Simulation summary

We ran PBEsol on VFeGaC (P63mc) and found that its ΔHf is -0.32 eV atom⁻¹.
We ran PBEsol on Fe2Mn3Pd4 (C2/m) (remark: not the ground state) and found that its D_calc is 9.467 g/cm³, its average nearest-neighbor distance ⟨dNN⟩ is 2.634 Å, its a is 8.339 Å, its lattice constant b is 3.818 Å, its unit-cell edge length c is 8.020 Å and its β (conventional cell) is 105.3 °.
When monoclinic CCl₃F₃Si (C2/m) (under 3 GPa pressure) is calculated with r2SCAN+D3(BJ), the calculated Eg is 6.64 eV.
When rhombohedral Pb₂CdSnS₄ (R-3m) is calculated with SevenNet-l3i5 (machine-learned potential), the elastic constant C44 is 28.82 GPa, the Poisson's ratio (Hill) is 0.341, the isotropic aggregate VP is 3.648 km/s, the polycrystalline transverse sound velocity is 1.791 km/s and the Debye temperature from elastic constants is 205.0 K.
We ran HSE06 on orthorhombic Rb₂PbTe₂ (Ibam) (biaxially strained by -0.75% in the (001) plane) and found that its calculated Eg is 1.94 eV.
We ran TASK on cubic Cs₂LiYI₆ (Fm-3m) (ε_[110] = -1%, uniaxial) (remark: doubtful) and found that its conduction-band effective mass is 1.20 m_e.
We ran PBEsol on Co5Al4Ge (P4/mmm) and found that its B0 is 192 GPa.
When TiMo2Si3Ge3 (C2) (+2.4% uniaxial strain along [010]) is calculated with PET-OMAD-S (machine-learned potential), the volume per atom is 14.4 Å^3/atom.
When orthorhombic ordered CsMg₀.₅Cd₀.₅AgS₂ (C222) is calculated with LDA (remark: doubtful), the hole eff. mass (directional harmonic avg.) is 1.044 m_e.
When monoclinic Si₂H₄O₂SSe (Pc) (under 3 GPa pressure) is calculated with rVV10 (remark: doubtful), the conduction-band effective mass is 0.87 m_e.
We ran r2SCAN on orthorhombic Au₂CdSiS₄ (Pmn2₁) and found that its volume per atom is 22.7 Å^3/atom.
We ran GW (G₀W₀@PBE) on Na3TaF8 (C2/c) (-1% biaxial strain in the (100) plane) and found that its calculated Eg is 9.06 eV.
Experimentally, InBi (P4/nmm) has a volume of 29.88 Å³/atom (diffraction). We ran SevenNet-l3i5 (machine-learned potential) on monoclinic InBi (C2/m) and found that its volume per atom is 31.4 Å^3/atom.
We ran r2SCAN on monoclinic Ti₃MoSi₄ (Pm) (biaxially strained by -1.5% in the (001) plane) and found that its calculated Eg is 0.00 eV.
We ran PET-OMAD-S (machine-learned potential) on orthorhombic ordered Ag₂In₀.₅Ga₀.₅ (Cmcm) (biaxially strained by -0.5% in the (100) plane) and found that its volume per atom is 17.4 Å^3/atom.
We ran AM05 on BaSrAgP (F-43m) (remark: without LO-TO splitting) and found that its highest Γ-point phonon frequency is 141 1/cm.